DFT results

Crystal	Space group	Case	lab value	Theory	Computed energy band gap [eV]
rhombohedral ordered Cd0.2Zn0.8S0.6Te0.4	R3m, rhombohedral	under 1 GPa pressure	-	vdW-DF-cx	0.32
orthorhombic ordered La2GaAl2Sn0.5Ge0.5	Imm2, orthorhombic	-	-	HISS	0.00
rhombohedral ordered Cd0.8Hg0.2Te	R3m, rhombohedral	-	Cd0.8Hg0.2Te (alloy, F-43m): band gap 1.05 eV (300 K, optical transmission)	PBEsol0+SOC	1.30
lime (CaO)	-	uniaxial ε_[110] = +3%, ε_⊥ = 0	unstrained CaO (Fm-3m): band gap 7.0 eV	LDA	3.38
B2 MnNi	Pm-3m, cubic	uniaxial ε_[001] = +4.5%, ε_⊥ = 0	unstrained MnNi (L1_0, P4/mmm): band gap 0 eV (a metal, no gap)	r2SCAN	0.00
NiCu2	I4/mmm	-2.4% uniaxial strain along [110]	-	r2SCAN	0.00
cubic GaOs	Pm-3m, cubic	at the lattice parameters of FeGa	-	PBEsol	0.00
NaC2N2Br	C2/m	-	-	M08-HX	8.75
tetragonal TlTa2	I4/mmm, tetragonal	-	-	HSE06	0.00
Ga3Al2BAs6	P3m1	-	-	CAM-B3LYP	3.33
tetragonal WFr2OCl5	I4mm, tetragonal	under 8 GPa pressure	-	r2SCAN	0.00
Li2AlIrO4	P2/m	-	-	revM11	9.47
tetragonal TaLiNa2S4	P-42m, tetragonal	-1% axial strain in the [100] direction	-	HSE06	4.18
SrInAlGe2	P3m1	-	-	HISS	0.00
cubic La4O	Pm-3m, cubic	-	-	HISS	0.00
trigonal Ca2SrO3	P-3m1, trigonal	under 4 GPa pressure	-	M11	10.19